Q: What does WC give for rhombohedral Cr2Se3 (+2.4% biaxial strain in the (0001) plane, other dimensions held)?
A: The highest spin magnetic moment among all atomic sites is 3.356 μ_B.
As measured, unstrained Cr2Se3 (R-3) has an ordered moment of 2.6 μB (for Cr, 6.5 K, quoted from the magnetic structure study of Adachi et al.).

Task: estimate the PBE result for MnS (space group I-4m2) (-1% biaxial strain in the (001) plane).
Answer: highest spin magnetic moment among all atomic sites 3.848 μ_B, strain energy per atom 0.765 meV/atom and mean biaxial stress (tension positive) -0.624 GPa
In experiments on unstrained MnS (α, Fm-3m), the ordered moment is 5 μB (for Mn, low temperature, neutron diffraction).

Q: What does PBE+U give for Li2Cr3SbO8 (space group R-3m)?
A: The highest spin magnetic moment among all atomic sites is 2.970 μ_B.

Task: estimate the LDA result for InCrBr3 (space group P2_1/c) (-1.5% biaxial strain in the (001) plane).
Answer: highest spin magnetic moment among all atomic sites 4.055 μ_B